Simulation summary

Task: estimate the GGA-PBE result for intermetallic Au2In [No. 194].
Answer: lattice parameter a 4.851 Å, lattice constant c 5.795 Å, density ρ 14.31 g/cc and mean NN distance 2.833 Å

Task: estimate the GGA-PBE result for InGa2AlO6 (indium gallium aluminum oxide) [No. 8] (uniaxial [100] strain of -2%).
Answer: lattice parameter a 12.34 Å, cell parameter along the b axis 3.146 Å, lattice constant c 6.023 Å, density ρ 5.504 g/cc, mean NN distance 1.897 Å and shortest center-to-vertex distance in the Al coordination polyhedron 1.894 Å

Task: estimate the GGA-PBE result for Ge3Si3N8 [No. 6] ((100) plane strained biaxially by +2.4%).
Answer: lattice parameter a 7.841 Å, cell parameter along the b axis 3.098 Å, lattice constant c 8.094 Å, density ρ 4.065 g/cc, mean NN distance 1.791 Å and shortest center-to-vertex distance in the Si coordination polyhedron 1.747 Å

Q: What does GGA-PBEsol give for a 2D sheet of WVSe2Te2 (uniaxially strained by +1.5% along a shortest lattice vector)?
A: The lattice parameter a is 3.285 Å, the cell parameter along the b axis is 6.079 Å, the mean NN distance is 2.571 Å, the thickness t measured between outermost atomic centres is 3.888 Å, the shortest center-to-vertex distance in the W coordination polyhedron is 2.495 Å and the longest W–neighbour distance in the first coordination sphere is 2.793 Å.

Q: What does GGA-PBE give for Mn3TeO6 [No. 148] (remark: not the ground state)?
A: The lattice parameter a is 8.939 Å, the lattice constant c is 10.85 Å, the density ρ is 5.155 g/cc, the mean NN distance is 2.011 Å, the shortest center-to-vertex distance in the O coordination polyhedron is 1.969 Å and the longest O–neighbour distance in the first coordination sphere is 2.257 Å.
As measured, it has a = 8.867, c = 10.673 Å (rhombohedral, ceramic, hexagonal setting, diffraction) and a density of 5.19 g/cm³ (Mg3TeO6 type, pycnometry).

Q: What does r²SCAN give for intermetallic MnCo [No. 187] (uniaxial [0001] strain of -1.5%)?
A: The lattice parameter a is 2.450 Å, the lattice constant c is 3.856 Å, the density ρ is 9.434 g/cc, the mean NN distance is 2.391 Å, the shortest center-to-vertex distance in the Mn coordination polyhedron is 2.391 Å and the longest Mn–neighbour distance in the first coordination sphere is 2.450 Å.

Task: estimate the GGA-PBEsol result for YTaO4 (yttrium tantalum oxide) [No. 115] (under 4.5 GPa pressure).
Answer: lattice parameter a 3.535 Å, lattice constant c 5.276 Å, density ρ 8.406 g/cc and mean NN distance 2.095 Å
As measured, YTaO4 (phase not stated) at ambient pressure has a density of 7.5 g/cm³ (Nb-activated phosphor).

Task: estimate the GGA-PBEsol result for InGaAs2 (indium gallium arsenide) [No. 8] (uniaxial [010] strain of +0.8%).
Answer: lattice parameter a 13.76 Å, cell parameter along the b axis 4.181 Å, lattice constant c 11.73 Å, density ρ 5.455 g/cc, mean NN distance 2.498 Å and shortest center-to-vertex distance in the As coordination polyhedron 2.437 Å

Q: What does PBE+U give for CsCuMnF6 (cesium copper manganese fluoride) [No. 15]?
A: The lattice parameter a is 10.34 Å, the cell parameter along the b axis is 10.79 Å, the lattice constant c is 7.189 Å and the conventional unit-cell parameter β is 132.1 degrees.

Q: What does r2SCAN+D3(BJ) give for Mo2SeTe3 [No. 6] ((001) plane strained biaxially by -1%)?
A: The lattice parameter a is 6.181 Å, the cell parameter along the b axis is 3.402 Å, the lattice constant c is 13.84 Å, the density ρ is 7.462 g/cc, the mean NN distance is 2.665 Å and the shortest center-to-vertex distance in the Mo coordination polyhedron is 2.511 Å.

Q: What does GGA-PBE give for hexagonal Mg2Ni ((11-20) plane strained biaxially by +2.4%)?
A: The lattice parameter a is 5.271 Å, the lattice constant c is 13.51 Å, the density ρ is 3.356 g/cc, the mean NN distance is 2.659 Å, the shortest center-to-vertex distance in the Mg coordination polyhedron is 2.646 Å and the longest Mg–neighbour distance in the first coordination sphere is 3.495 Å.
In experiments on unstrained Mg2Ni (Mg2Ni type, P6222), the density is 3.46 g/cm³. In experiments on unstrained Mg2Ni (P6222), a = 5.198, c = 13.21 Å (diffraction).

Q: What does PBE+U give for Li6PdV2F18 (lithium palladium vanadium fluoride) [No. 5]?
A: The lattice parameter a is 14.85 Å, the cell parameter along the b axis is 8.801 Å, the lattice constant c is 4.723 Å and the conventional unit-cell parameter β is 90.40 degrees.

Q: What does GGA-PBEsol give for stannite-type Cu2ZnSnS4?
A: The lattice parameter a is 5.379 Å, the lattice constant c is 10.78 Å, the density ρ is 4.679 g/cc, the mean NN distance is 2.305 Å, the shortest center-to-vertex distance in the Sn coordination polyhedron is 2.443 Å and the longest Sn–neighbour distance in the first coordination sphere is 2.443 Å.
Experimentally, Cu2ZnSnS4 (I-42m) has a = 5.427, c = 10.848 Å (kesterite, powder, X-ray diffraction) and a density of 4.54 g/cm³ (kesterite, powder, measured density, not X-ray, direct density measurement).

Task: estimate the r²SCAN result for ZrTiGe2Si2 [No. 5] ((001) plane strained biaxially by +3%).
Answer: lattice parameter a 5.205 Å, cell parameter along the b axis 8.925 Å, lattice constant c 5.095 Å, density ρ 5.547 g/cc, mean NN distance 2.644 Å and shortest center-to-vertex distance in the Si coordination polyhedron 2.632 Å

Task: estimate the GGA-PBE result for EuFe2As2 (europium iron arsenide) [No. 139].
Answer: lattice parameter a 3.978 Å, lattice constant c 10.73 Å, density ρ 8.091 g/cc and mean NN distance 2.487 Å
Measurements on EuFe2As2 (I4/mmm) find a = 3.924, c = 12.105 Å (single crystal, 295 K, single-crystal X-ray diffraction).

Task: estimate the GGA-PBEsol result for TaNbN2 (tantalum niobium nitride) [No. 187] ((0001) plane strained biaxially by -3.6%).
Answer: lattice parameter a 2.822 Å, lattice constant c 5.812 Å, density ρ 12.50 g/cc, mean NN distance 2.183 Å, shortest center-to-vertex distance in the Ta coordination polyhedron 2.182 Å and longest Ta–neighbour distance in the first coordination sphere 2.182 Å

Q: What does GGA-PBEsol give for Sr2HfZrO6 (strontium hafnium zirconium oxide) [No. 123] (under 5 GPa pressure)?
A: The lattice parameter a is 4.077 Å, the lattice constant c is 8.155 Å, the density ρ is 6.628 g/cc, the mean NN distance is 2.202 Å, the shortest center-to-vertex distance in the Hf coordination polyhedron is 2.026 Å and the longest Hf–neighbour distance in the first coordination sphere is 2.038 Å.

Q: What does GGA-PBEsol give for Ca3PSb [No. 25]?
A: The lattice parameter a is 4.566 Å, the cell parameter along the b axis is 5.253 Å, the lattice constant c is 7.021 Å, the density ρ is 2.692 g/cc, the mean NN distance is 2.902 Å and the shortest center-to-vertex distance in the P coordination polyhedron is 2.837 Å.

Q: What does GGA-PBE give for a 2D sheet of SnSe (tin selenide)?
A: The lattice parameter a is 4.286 Å, the cell parameter along the b axis is 4.389 Å, the mean NN distance is 2.721 Å, the thickness t measured between outermost atomic centres is 2.753 Å, the shortest center-to-vertex distance in the Sn coordination polyhedron is 2.721 Å and the longest Sn–neighbour distance in the first coordination sphere is 3.236 Å.

Task: estimate the GGA-PBE result for ZnSnO2 (zinc tin oxide) [No. 6] ((001) plane strained biaxially by -0.75%).
Answer: lattice parameter a 3.570 Å, cell parameter along the b axis 3.413 Å, lattice constant c 5.290 Å, density ρ 5.749 g/cc, mean NN distance 2.034 Å and shortest center-to-vertex distance in the O coordination polyhedron 1.982 Å

Q: What does GGA-PBEsol give for In4GaPAs4 [No. 160]?
A: The lattice parameter a is 4.217 Å, the lattice constant c is 51.70 Å, the density ρ is 5.377 g/cc, the mean NN distance is 2.548 Å, the shortest center-to-vertex distance in the P coordination polyhedron is 2.362 Å and the longest P–neighbour distance in the first coordination sphere is 2.567 Å.

Q: What does GGA-PBEsol give for Pb2HfTiO6 (lead hafnium titanium oxide) [No. 99] (uniaxial [001] strain of -0.5%)?
A: The lattice parameter a is 5.637 Å, the lattice constant c is 4.167 Å, the density ρ is 9.238 g/cc, the mean NN distance is 2.046 Å, the shortest center-to-vertex distance in the Hf coordination polyhedron is 1.987 Å and the longest Hf–neighbour distance in the first coordination sphere is 2.180 Å.

Q: What does GGA-PBEsol give for SrInGe [Pnma] (+1% uniaxial strain along [100])?
A: The lattice parameter a is 7.584 Å, the cell parameter along the b axis is 4.457 Å, the lattice constant c is 9.349 Å, the density ρ is 5.782 g/cc, the mean NN distance is 2.950 Å and the shortest center-to-vertex distance in the Sr coordination polyhedron is 3.233 Å.

Task: estimate the GGA-PBEsol result for MgNiO2 (magnesium nickel oxide) [No. 166] ((0001) plane strained biaxially by -2.4%).
Answer: lattice parameter a 2.908 Å, lattice constant c 14.46 Å, density ρ 5.412 g/cc, mean NN distance 2.063 Å, shortest center-to-vertex distance in the Ni coordination polyhedron 2.072 Å and longest Ni–neighbour distance in the first coordination sphere 2.072 Å